Calculated properties

* Ge1 Na1 P1 (No. 186), (10-10) face, 12.5 Å film: DFT (LDA) (remark: doubtful: the gap is so narrow that the bands may be crossed or inverted) computed smallest direct gap 0.789 eV
* Hg2 Te3 Zn1 (No. 156), (11-20) face, 9.0 Å film: DFT-PBEsol computed smallest direct gap 0.914 eV
* Bi1 Br6 Cd1 Cs1 (No. 149), (11-20) face, 10.9 Å film: DFT-HSE06 computed smallest direct gap 4.035 eV
* S4 Se2 Sn3 (No. 2): rev-vdW-DF2 computed smallest direct gap 0.992 eV
* monoclinic Lu2O3, (100) face, 17.9 Å film: r²SCAN+D3(BJ)-ATM computed smallest direct gap 3.901 eV [experiment: bulk Lu2O3 (cubic, Ia-3): band gap 5.8 eV]
* Cd1 Cu2 Ge1 Se1 Te3 (No. 8), (010) face, 4.3 Å film: DFT-HSE06 computed smallest direct gap 1.995 eV
* Ca1 N1 O2 Ta1 (No. 140), (100) face, 8.1 Å film: HSEsol computed smallest direct gap 2.796 eV [experiment: bulk Ca1 N1 O2 Ta1 (alloy, Pnma): band gap 2.6 eV]
* Ca2 F1 P1 (No. 59): DFT-HSE06 computed smallest direct gap 1.950 eV
* Mo3 S2 Se1 Te3 (No. 8), 2D sheet, 1 layer: rVV10 computed smallest direct gap 1.286 eV
* Mg2Zn3S5 (I-4m2), (100) surface, 5.8 Å film: HISS computed smallest direct gap 3.895 eV
* LuBiO3 (Pnma), (100) surface, 9.1 Å film: DFT-r2SCAN computed smallest direct gap 2.596 eV
* F8 Si1 Sr2 (No. 12): vdW-DF3-opt2 computed smallest direct gap 6.555 eV
* Cl2 Cs1 (No. 12): DFT-HSE06 computed smallest direct gap 3.417 eV
* Br1 I1 Li2 (No. 122), (110) face, 10.7 Å film: DFT-HSE06 computed smallest direct gap 5.569 eV
* MgCdS2, (010) film, about 13 Å thick, with Sn for the outermost Mg: HISS computed smallest direct gap 2.515 eV
* As2 O3 (No. 5): HSE06+D3 computed smallest direct gap 5.170 eV [experiment: As2 O3 (monoclinic, P21/c): band gap 4.0 eV]
* F1 Se1 Tl3 (No. 11): DFT-HSE06 computed smallest direct gap 1.490 eV
* Mo2 Se3 Te1 (No. 12): optB88-vdW computed smallest direct gap 1.111 eV [experiment: Mo2 Se3 Te1 (alloy, P63/mmc): optical gap 1.42 eV (1 layer, photoluminescence peak)]
* Ba1 Cl4 Pb1 (No. 123): DFT-HSE06 computed smallest direct gap 4.772 eV
* Pb1 S2 Sn1 (No. 164), (10-10) face, 4.7 Å film: DFT-HSE06 computed smallest direct gap 1.264 eV
* Ga1 O2 Tl1 (No. 46), (010) face, 8.0 Å film: DFT-HSE06 computed smallest direct gap 2.809 eV
* At2 Cd1 (No. 166), 2D sheet, 2 layers: HSE06+D3 computed smallest direct gap 2.566 eV, directional harmonic mean hole mass ⟨1/mh*⟩⁻¹ 0.517 mₑ
* Al5 P4 Sb1 (No. 8), (010) face, 5.9 Å film: EV93 computed smallest direct gap 0.512 eV
* Cd3 S3 Se1 Zn1 (No. 8), (010) face, 4.1 Å film: HISS computed smallest direct gap 3.814 eV
* Cd1 K1 Sn1 Te4 Tl1 (No. 23), (010) face, 8.4 Å film: DFT-HSE06 computed smallest direct gap 2.228 eV
* Br2 Cl4 Rb2 Ti1 (No. 139): DFT (LDA) computed smallest direct gap 1.759 eV
* layered LiRhO2: DFT-HSE06 computed smallest direct gap 3.410 eV
* Nb2 Pt1 S10 Sn2 (No. 8): rVV10 computed smallest direct gap 0.246 eV
* Lu2 O7 Zr2 (No. 12), (110) face, 16.3 Å film: DFT-PBEsol computed smallest direct gap 3.438 eV
* GaAl3P2As2 (P3m1), (11-20) surface, 5.9 Å film: r²SCAN+rVV10 computed smallest direct gap 1.421 eV
* SnS (P212121), (001) surface, 19.4 Å film: DFT-HSE06 computed smallest direct gap 1.031 eV [experiment: bulk SnS (orthorhombic, Pnma): smallest direct gap 1.3 eV (approximate)]
* In3 N5 Sc2 (No. 160), (11-20) face, 3.5 Å film: HISS computed smallest direct gap 2.645 eV